First-principles data

crystal & space group & case & theory & remark & result & expt. \\
\hline
VNbC$_{2}$ & Pmm2 & - & optB86b-vdW & - & average volume per atom 10.5 Å³ per atom & - \\
MgZnSi$_{2}$Sb$_{3}$P & P1 & +1.6% strain applied along the [001] axis & HSE06 & - & theoretical band-gap energy 1.28 eV & - \\
InAl3As2Sb2 & R3m & - & PBEsol & - & minimum optical phonon frequency ω$_{min}$ at the Γ point (imaginary modes negative) 38.62 1/cm & - \\
NaAgF$_{2}$ & P2$_{1}$/m & +1% strain applied along the [100] axis & r2SCAN & - & distance from Ag to its farthest first-shell neighbor 2.891 Å; mean transverse normal strain -0.352 % & - \\
ZnIn$_{2}$Se$_{4}$ & P$\bar{4}$2m & - & vdW-DF3-opt1 & - & minimum optical phonon frequency ω$_{min}$ at the Γ point (imaginary modes negative) 52.24 1/cm & - \\
BSH & P2$_{1}$/m & constrained to the BSF lattice & rev-vdW-DF2 & - & minimum optical phonon frequency ω$_{min}$ at the Γ point (imaginary modes negative) 70.46 1/cm & - \\
alpha-V2O5 & Pmmn & - & GW (G0W0 from r²SCAN) & - & theoretical E$_{g}$^dir 3.871 eV & smallest direct gap 2.3 eV (powder, diffuse reflectance) \\
Cs2PdH2 & I4/mmm & - & r2SCAN & - & heat of formation -0.31 eV atom⁻¹ & - \\
Ca$_{2}$ZrSnN$_{4}$ & P2/m & at 2 GPa & r2SCAN & - & average volume per atom 13.1 Å³ per atom & - \\
Sn$_{3}$SiO$_{8}$ & R$\bar{3}$ & - & optB86b-vdW & - & average electron effective mass 0.19 m_0 & - \\
BaSrMgSb$_{2}$ & Cmc2$_{1}$ & - & PBEsol & without LO-TO splitting & ω$_{max}$(Γ) 245 1/cm & - \\
LaScPt$_{2}$Zn & I$\bar{4}$m2 & (001) biaxial strain, ε = -3% & r²SCAN+SOC & - & average volume per atom 20.2 Å³ per atom & - \\
Mg$_{5}$Ni & P4/mmm & - & EAM (force field) & doubtful: it relaxed to a cell whose proportions differ from the given one's by over 8% & minimum optical phonon frequency ω$_{min}$ at the Γ point (imaginary modes negative) 78.93 1/cm & - \\
epsilon-CoSi & - & -2.4% strain applied along the [110] axis & HSE12s & - & strain energy 6.115 meV atom⁻¹; uniaxial stress (tension positive) -8.578 GPa & - \\
SrCaAl$_{2}$Si$_{2}$O$_{8}$F$_{2}$ & C2 & (010) biaxial strain, ε = -1.5% & evGW0@r²SCAN & - & theoretical band-gap energy 8.54 eV & - \\
ZrMnCoGe & F$\bar{4}$3m & (001) biaxial strain, ε = -3% & r²SCAN+rVV10 & - & average volume per atom 12.9 Å³ per atom & - \\
La$_{2}$Ni$_{4}$ZnGe$_{3}$ & P$\bar{4}$m2 & constrained to the La$_{2}$Rh$_{4}$ZnGe$_{3}$ lattice & optB88-vdW & - & density of states N(E) averaged over approximately E$_{F}$ ± 0.2 eV 0.741 states/eV per atom & - \\
Sr$_{3}$GaO & Pm$\bar{3}$m & - & PBEsol & - & minimum optical phonon frequency ω$_{min}$ at the Γ point (imaginary modes negative) 72.73 1/cm & - \\
CaLiSn & I4/mmm & constrained to the CaLiBi lattice & HSE06 & - & theoretical band-gap energy 0.00 eV & - \\
Sc$_{3}$Ni$_{2}$Cd & P4/mmm & - & HSE06 & - & average volume per atom 17.9 Å³ per atom & - \\
zinc-blende SiGe & F$\bar{4}$3m & +1.2% strain applied along the [001] axis & Tersoff (force field) & - & average volume per atom 21.4 Å³ per atom & - \\
MgIn3 & Fmmm & - & r2SCAN & - & density of states N(E) averaged over approximately E$_{F}$ ± 0.4 eV 0.383 states/eV per atom; maximum phonon frequency at Γ (simulation cell) 167.8 1/cm & - \\
YZr$_{2}$Ni$_{2}$ & I4/mmm & constrained to the YTa$_{2}$Ni$_{2}$ lattice & r2SCAN & - & density of states N(E) averaged over approximately E$_{F}$ ± 0.2 eV 1.141 states/eV per atom & - \\
Ba$_{3}$LaO$_{4}$ & C2/m & (001) biaxial strain, ε = -3% & HISS & - & density of states N(E) averaged over approximately E$_{F}$ ± 0.2 eV 0.209 states/eV per atom; strain energy 20.00 meV atom⁻¹; average in-plane stress (tensile positive) -5.697 GPa & - \\